Within DFT-r2SCAN, SiSn (space group C2/c) ((001)-plane biaxial strain: +1%, cell clamped out of plane) is found to have a calculated band gap of 0.37 eV.
Within DFT-PBE, NbPb2ScO6 (space group Pmm2) is found to have a calculated band gap of 2.40 eV. Experimentally, NbPb2ScO6 (alloy, Pm-3m) has a band gap of 3.2 eV (optical absorption edge).